First-principles data

crystal & space group & system & method & remark & result & experimental value \\
\hline
Cu3Ir4Pb2 intermetallic & P-3m1 & - & MS-PBEl & - & calculated Eg 0.0 eV & - \\
Sc2InF7 & Cmmm & - & GGA-PBEsol & - & electron band mass 2.37 m_0 & - \\
MgRuCuSn intermetallic & F-43m & - & BEEF-vdW & - & formation energy from the elements -0.1 eV atom⁻¹ & - \\
indium gallium nitride (InGa2N3) & P3m1 & ε_biax = +2.4% in the (0001) plane & GFN1-xTB (tight binding) & - & strain energy 8.703 meV/atom; average in-plane normal stress (+ tensile, − compressive) 3.905 GPa & - \\
sodium tin zirconium sulfide (Na2SnZrS4) & P2/m & - & OFR2 & - & calculated Eg 0.0 eV & - \\
BHf5N4 & I4/m & pressure: 3 GPa & r2SCAN meta-GGA & - & lowest q = 0 optical phonon frequency ν_opt (minus sign if imaginary) 127.7 1/cm & - \\
Au2CdHfSe2Te2 & Fmm2 & with the lattice vectors of Ag2CdHfSe2Te2 & GGA-PBEsol & without LO-TO splitting & ω_max(Γ) 220 1/cm & - \\
aluminum tungsten oxide (Al2WO6) & P-31m & pressure: 5 GPa & SCAN & - & calculated smallest direct gap 3.297 eV & - \\
gallium aluminum phosphide (GaAlP2) & C2/m & - & PET-OMat-S (machine-learned potential) & - & average volume per atom 21 Å3/atom & - \\
La3Zn2Ga intermetallic & P4/mmm & - & optB88-vdW & doubtful: it includes the strain energy of another functional's geometry & formation energy from the elements -0.4 eV atom⁻¹ & - \\
IMgO6Tl & P312 & - & mTASK & - & calculated Eg 1.5 eV & - \\
calcium tin sulfide (CaSn2S3) & P-3m1 & - & WC & - & calculated smallest direct gap 0.399 eV & - \\
AuSO4 & I-4 & - & GGA-PBEsol & without LO-TO splitting & ω_max(Γ) 1000 1/cm & - \\
tin sulfide (SnS) & Cmc2_1 & - & HSE06 hybrid DFT & - & calculated Eg 1.1 eV & SnS (Pnma): band gap 1.01 eV (powder, diffuse reflectance spectroscopy) \\
lead tin oxide (PbSnO3) & R-3 & pressure: 6 GPa & r2SCAN meta-GGA & - & calculated smallest direct gap 3.244 eV & PbSnO3 (Fd-3m) at ambient pressure: band gap 2.8 eV (powder, UV-vis diffuse reflectance) \\
corundum-type Ga2O3 & - & ε_biax = +3% in the (10-10) plane & GGA-PBEsol & - & lowest q = 0 optical phonon frequency ν_opt (minus sign if imaginary) 132.7 1/cm; average lattice thermal conductivity at 300 K 8.413 W/(m K); lattice thermal conductivity perpendicular to the c axis at 300 K 7.951 W/(m K); lattice thermal conductivity in the c direction at 300 K 9.338 W/(m K); average lattice thermal conductivity of the isotopically pure crystal at 300 K 8.451 W/(m K) & unstrained Ga2O3 (β, C2/m): thermal conductivity 21 W/(m K) \\
strontium iron silver oxide (Sr2FeAgO6) & R-3 & - & PBEsol+DMFT & - & maximum dynamically screened moment of a d shell in the paramagnetic state 3.177 μB; max. d-shell μ_inst 3.407 μB & - \\
hexagonal OZr & P-62m & +0.8% [1-100] uniaxial strain & HSE06 hybrid DFT & - & average volume per atom 13 Å3/atom & unstrained OZr (Fm-3m): volume 12.33 Å³/atom (diffraction) \\
lanthanum aluminum oxide (La6Al2O) & Fm-3m & uniaxially strained by +1.5% along [110], zero transverse strain & GGA-PBEsol & - & lowest q = 0 optical phonon frequency ν_opt (minus sign if imaginary) 10.78 1/cm & - \\
TiNb2Mo3 & P4/mmm & - & r²SCAN+SOC & - & average volume per atom 16 Å3/atom & - \\
ZrTaRu2 intermetallic & P4/mmm & - & HISS & - & lowest q = 0 optical phonon frequency ν_opt (minus sign if imaginary) 112.2 1/cm & - \\
indium gallium bromide (InGaBr6) & C2 & - & PET-MAD-S 1.6+D3(BJ) (machine-learned potential) & without LO-TO splitting & ω_max(Γ) 223 1/cm & - \\
Al2Ga4N4PSb & Cm & - & SOGGA & - & formation energy from the elements -0.4 eV atom⁻¹ & - \\
double perovskite AlO6Sr2Ta & - & +1.2% [001] uniaxial strain & BEEF-vdW & - & strain energy 1.055 meV/atom; σ (uniaxial, tension positive) 2.432 GPa & - \\
K2BaSnI6 & R3 & - & MACE-MPA-0 (machine-learned potential) & - & formation energy from the elements -1.4 eV atom⁻¹ & - \\
BrCl2Cu2HgI & P1 & - & GFN1-xTB (tight binding) & - & B0 18 GPa & - \\
Ti2Co & I4/mcm & - & SCAN+rVV10 & - & formation energy from the elements -0.3 eV atom⁻¹ & - \\
CdSe3Te2Zn4 & R3m & - & r²SCAN+rVV10 & - & average volume per atom 26 Å3/atom & - \\
GeSi8Sn & Cm & - & SCAN & doubtful: it includes the strain energy of another functional's geometry & formation energy referenced to the C2/m phases of GeSi4 and SnSi4 5.703 meV/atom & - \\
zirconium niobium nitride (ZrNbN2) & P4/mmm & strained +3.38% in shear between [110] and [001] & revTPSS & - & density of states N(E) averaged over approximately EF ± 0.2 eV 0.448 states/eV per atom; Fermi velocity averaged over the Fermi surface 8.257 10⁵ m/s; strain energy 4.006 meV/atom; shear stress 3.474 GPa & - \\
Hg3S2Te2Zn & R3m & - & Stillinger-Weber (force field) & - & average volume per atom 28 Å3/atom & - \\
rubidium gold copper selenide (Rb2AuCuSe2) & C2/m & -1% [001] uniaxial strain & r2SCAN meta-GGA & - & largest Rb–ligand distance in the first coordination shell 3.692 Å; mean transverse strain ε_trans 0.276 % & - \\